compound, symmetry, system, experiment, theory, remark, result
IrPt2, No. 71, (001) in-plane biaxial strain of +1%, -, PET-OMAD-S (machine-learned potential), -, average volume per atom 14.8 A^3/atom
HfN2Ta, No. 187, -, -, GGA-PBEsol, -, formation energy -1.46 eV per atom
Co6ZnGeC2, P4/mmm, -, -, DFT-LDA, -, density 8.785 g/cm3; average nearest-neighbour interatomic distance 1.966 Å; lattice parameter a 3.648 Å; length of lattice vector c 7.322 Å; mean distance between the cobalt site and the 2 closest atoms 1.830 Å
niobium dioxide, No. 88, -, -, AM05, doubtful: the gap is so narrow that the bands may be crossed or inverted, calculated Eg (direct) 0.433 eV
Ga6P5As, P3m1, -, -, r²SCAN, doubtful: it includes the strain energy of another functional's geometry, formation energy -0.51 eV per atom
GeN4Si2, No. 160, pressure: 5 GPa, -, DFT-LDA, -, volume change -1.632 %
ordered AlSe0.5S0.5, -, "2D sheet, in-plane strain: -1%, biaxial", -, r²SCAN, without LO-TO splitting, maximum zone-center phonon frequency (no LO-TO splitting) 486 1/cm
FMn2N, No. 166, at the lattice parameters of Fe2NF, -, GGA-PBEsol, -, total magnetic moment per atom 0.93 μB/atom
IrNa4O6Ru, No. 5, pressure: 6 GPa, -, vdW-DF-cx, -, total magnetic moment per atom 0.25 μB/atom
S10Sn4Ta, No. 164, under uniaxial strain of +1.6% in the [1-100] direction, -, rVV10, -, DOS near EF (about ±0.4 eV) 0.181 states/eV per atom; energy difference ΔE with respect to the unstrained lattice 2.040 meV/atom; applied uniaxial stress (σ > 0 for tension) 1.734 GPa
Ge2Si, No. 12, -, -, r²SCAN, -, average volume per atom 21.9 A^3/atom
Bi3SbSe6, No. 166, -, -, r2SCAN+D3(BJ), doubtful: it includes the strain energy of another functional's geometry, formation energy -0.39 eV per atom
CaO6PbZr2, No. 99, -, -, GGA-PBEsol, -, average volume per atom 14.2 A^3/atom
CdSnSb2, R3m, -, -, RPBE, doubtful: it includes the strain energy of another functional's geometry, formation energy -0.01 eV per atom
thorium digermanide, No. 141, (001) in-plane biaxial strain of -2.25%, -, GGA-PBEsol, -, DOS near EF (about ±0.2 eV) 0.469 states/eV per atom; energy difference ΔE with respect to the unstrained lattice 9.681 meV/atom; mean in-plane stress (negative in compression) -3.366 GPa
Al2GaP2Sb, No. 156, -, -, DFT-LDA, -, bulk modulus K 73 GPa
Al2In3N6Sc, No. 157, under uniaxial strain of -2.4% in the [11-20] direction, -, HSEsol, -, calculated band gap 2.14 eV
Cr3O7Pb, No. 11, -, -, PBE+U, -, formation energy -1.90 eV per atom
Al3CuNiRu, No. 99, -, -, PET-OMat-S (machine-learned potential), -, average volume per atom 13.0 A^3/atom
Co2NiPd, No. 11, -, -, GGA-PBE, -, calculated band gap 0.00 eV
MoS2, -, sheet, -, PET-MAD-S 1.6 (machine-learned potential), -, average in-plane Young's modulus of the sheet 126.8 N/m
Mo3Se2Te6W, No. 156, under uniaxial strain of +1.5% in the [0001] direction, -, rVV10, -, average volume per atom 25.5 A^3/atom
In8P7As, R3, -1.2% uniaxial strain along [0001], -, r²SCAN, -, average volume per atom 23.7 A^3/atom
BiSbTe3, -, 2D sheet, -, WC, -, electron affinity 4.18 eV
CoNiSi4, R-3m, -, -, GGA-PBEsol, -, density 5.032 g/cm3; average nearest-neighbour interatomic distance 2.291 Å; lattice parameter a 3.771 Å; length of lattice vector c 18.49 Å; mean distance between the cobalt site and the 8 closest atoms 2.292 Å
Mg6O5S, No. 10, under uniaxial strain of -1.5% in the [010] direction, -, DFT-LDA, doubtful, mh* (harmonic average over directions) 0.522 m₀
ordered Zn0.25Cd0.75O, No. 215, "ε_biax = +1% in the (111) plane, all other strains zero", "unstrained Zn0.25Cd0.75O (alloy, Fm-3m): optical gap 2.8 eV", DFT-LDA, -, calculated band gap 0.00 eV
O3-NaO2Sc, -, under uniaxial strain of +2.4% in the [0001] direction, -, GGA-PBE, -, energy difference ΔE with respect to the unstrained lattice 3.187 meV/atom; applied uniaxial stress (σ > 0 for tension) 3.766 GPa
InO3Sc, No. 12, (010) in-plane biaxial strain of +3%, -, GGA-PBE, -, average volume per atom 13.6 A^3/atom
C3TaWZr, No. 164, "under uniaxial strain of -2.4% in the [1-100] direction, other dimensions fixed", -, GGA-PBEsol, -, DOS near EF (about ±0.4 eV) 0.318 states/eV per atom; energy difference ΔE with respect to the unstrained lattice 12.45 meV/atom; applied uniaxial stress (σ > 0 for tension) -14.86 GPa
ordered Ge0.5Si2.5N4, No. 82, (100) in-plane biaxial strain of +3%, -, GGA-PBEsol, without LO-TO splitting, maximum zone-center phonon frequency (no LO-TO splitting) 903 1/cm
Ge5Si, No. 156, "ε_biax = +2% in the (0001) plane, all other strains zero", -, PET-MAD-S 1.6 (machine-learned potential), without LO-TO splitting, maximum zone-center phonon frequency (no LO-TO splitting) 378 1/cm